Calculated properties

* AlRu2Nb in Fm-3m, under an applied pressure of 12 GPa: PBEsol VRH Poisson's ratio 0.297, polycrystalline longitudinal sound velocity 7.108 km/s, vt (polycrystal) 3.822 km/s, elastic-constant Debye temperature TD 530.4 K
* GaN, under biaxial strain of +1.5% in the (0001) plane: Stillinger-Weber (force field) atomic volume 11.7 Å3/atom; vs lab value: unstrained GaN (P63mc): volume 11.52 Å³/atom (diffraction)